Experimentally, UAsS (P4/nmm) has a volume of 20.18 Å³/atom (diffraction). We ran DFT-r2SCAN on tetragonal UAsS (P4/nmm) and found that its cell volume per atom is 21.5 Å³ per atom. We ran vdW-DF2 on orthorhombic OsNi4 (Immm) and found that its cell volume per atom is 12.5 Å³ per atom. When hexagonal Mg3Ni2PdGa3 (P-6) is calculated with DFT (LDA), the mean density of states in a window of roughly ±0.2 eV centred on E_F is 0.434 states/eV per atom. We ran DFT-r2SCAN on rhombohedral RuZn2Cu4 (R3m) and found that its mean density of states in a window of roughly ±0.2 eV centred on E_F is 0.490 states/eV per atom. When rhombohedral La2PbHfO6 (R3) is calculated with DFT-r2SCAN, the E_form is -3.26 eV atom⁻¹. We ran DFT-PBEsol on tetragonal Ti5TaSb2 (P-4m2) (uniaxially strained by -2% along [001]) (remark: doubtful: the average over energy may be far from the value at the Fermi level itself, and can even change the other way) and found that its mean density of states in a window of roughly ±0.2 eV centred on E_F is 1.540 states/eV per atom. When Zr2FeSi3 (P63/mmc) is calculated with DFT (LDA), the mean density of states in a window of roughly ±0.4 eV centred on E_F is 0.677 states/eV per atom. When triclinic C16H48Ge4In2P2 (P-1) is calculated with r²SCAN+rVV10, the conduction-band effective mass is 0.49 m0.